Calculated properties

PBE+rVV10L predicts that Zn2STe in P3m1, No. 156 has a theoretical band gap of 0.29 eV. Experimentally, ZnS0.5Te0.5 (alloy) has a band gap of 2.36 eV. LDA predicts that SiGe3 in P3m1 (+0.75% biaxial strain in the (0001) plane) has a volume of 21.7 Å³/atom. PBEsol predicts that Ni2SSe in P-6m2 (at 4.5 GPa) has a volume of 13.4 Å³/atom. PET-OMat-S (machine-learned potential) predicts that Ta2NbCN2 in Imm2 has a bulk modulus of 284 GPa. BLYP predicts that W2MoN3 in Amm2, No. 38 (biaxially strained by -1.5% in the (010) plane) has a volume of 10.5 Å³/atom. BLYP+D3 gives a sheet of Sb2S3 (-2% biaxial strain in its plane) an electron affinity of 4.53 eV. SevenNet-0 (machine-learned potential) gives Cs2LiSbI6 in Fm-3m, No. 225 (+1.5% (001) biaxial strain, out-of-plane dimension fixed) an energy relative to the unstrained cell of 1.564 meV/atom and a mean in-plane stress, positive in tension of 0.353 GPa. SevenNet-0 (machine-learned potential) predicts that GeAs2STe3 in Imm2 (remark: doubtful: it relaxed to a cell whose proportions differ from the given one's by over 8%) has a formation energy of 0.04 eV/atom. PET-OMat-S (machine-learned potential) gives Cr2Si in P-3m1, No. 164 (-2.4% (11-20) biaxial strain, out-of-plane dimension fixed) an energy relative to the unstrained cell of 16.46 meV/atom and a mean in-plane stress, positive in tension of -10.15 GPa. PET-OMat-S (machine-learned potential) predicts that Cr3AgN in P-4m2, No. 115 (remark: doubtful) has a highest zone-centre vibration of the computed cell of 623.4 cm⁻¹. PBEsol predicts that GaAlAs2 in P-4m2 (-4.5% biaxial strain in the (001) plane) has a lowest optical phonon at the zone centre (negative if imaginary) of 62.14 cm⁻¹. WC predicts that CoSi2 in I4/mmm, No. 139 (remark: doubtful: it includes the strain energy of another functional's geometry) has an energy relative to the fluorite structure of 366.3 meV/atom. SevenNet-0+D3(BJ) (machine-learned potential) predicts that Ga4TeSe3 in P3m1, No. 156 has a shear modulus (Hill average) of 14.39 GPa, a Young's modulus (Hill average) of 37.00 GPa, an elastic constant C11 of 66.12 GPa, an elastic constant C12 of 24.94 GPa, an elastic constant C13 of 12.13 GPa and an elastic constant C33 of 40.16 GPa. PBEsol gives β-Ge3N4 (remark: doubtful) a hole mass (harmonic mean over directions) of 5.751 m_e. PBE gives Sc2BaSnO6 in R3 a density of 5.327 g/cm³, a mean distance to the nearest neighbour of 2.130 Å, a lattice constant a of 5.641 Å, a lattice constant c of 15.00 Å and a mean distance from the Ba site to its 3 nearest neighbours of 2.568 Å. MACE-MPA-0+D3(BJ) (machine-learned potential) predicts that MgCd2ZnTe4 in Cm, No. 8 (uniaxially strained by -1% along [001]) has a volume of 32.8 Å³/atom. PBEsol gives Ta3NbN4O4 in Cm, No. 8 (biaxially strained by -2% in the (100) plane) a hole mass (harmonic mean over directions) of 1.105 m_e. PET-OMat-S (machine-learned potential) gives Fe5Ni in P-6m2 a volume of 10.4 Å³/atom. PBE predicts that WSiO4 in I-4m2, No. 119 (remark: doubtful) has an electron effective mass of 1.74 m_e. GW (G0W0 from PBE) gives MoSeTe in P-6m2, No. 187 a theoretical smallest direct gap of 0.995 eV. LDA gives Al2Mo in Fm-3m a formation energy of 0.48 eV/atom. WC predicts that Ba2LaAsO6 in C2/m (on the lattice of Ba2LaSbO6) (remark: doubtful) has a hole mass (harmonic mean over directions) of 1.651 m_e. mBJ predicts that MgHgAl4O8 in F-43m has a theoretical smallest direct gap of 3.772 eV. vdW-DF-cx predicts that TiSn3Se8 in R-3m, No. 166 (lattice parameters set to TiSn3S8 values) has a theoretical band gap of 0.00 eV. SCAN predicts that AgLiCuS2 in I-4m2 (remark: doubtful: it includes the strain energy of another functional's geometry) has a formation energy of -0.35 eV/atom. PET-MAD-S 1.6 (machine-learned potential) gives Ga5InN6 in P3m1 (-0.5% biaxial strain in the (0001) plane) an energy relative to the unstrained cell of 0.706 meV/atom and a mean in-plane stress, positive in tension of -1.927 GPa. r2SCAN predicts that Cd5SeTe4 in I4/mmm, No. 139 has a density of states within about 0.2 eV of the Fermi level of 0.363 states/eV per atom. PBEsol gives BaSrHf2O6 in P4/mmm an electron effective mass of 0.46 m_e. PBE gives alpha-MnTe in P63/mmc a largest spin moment on one atom of 4.075 μB. Experiment gives MnTe (P63/mmc) an ordered moment of 4.62 μB (for Mn, at 2 K, by neutron diffraction, on a single crystal). PBEsol predicts that ZrNb3Si2Ge2 in Pmm2, No. 25 (biaxially strained by -1.6% in the (001) plane) has a longest distance from Nb to its first shell of neighbours of 3.362 Å and a strain normal to the (001) plane of 2.011 %. BKS (force field) predicts that SiO2 in C2/c (-3% uniaxial strain along [001]) has an energy relative to the unstrained cell of 3.127 meV/atom and a uniaxial stress, positive in tension of -2.580 GPa. HSE06@PBE gives Ta2O5 in Pmmn, No. 59 (uniaxially strained by +1.5% along [010]) (remark: doubtful: the cell may not be fully relaxed) a theoretical smallest direct gap of 4.547 eV. When unstrained Ta2O5 (Amm2) is measured, the band gap is 4.0 eV (powder, diffuse reflectance).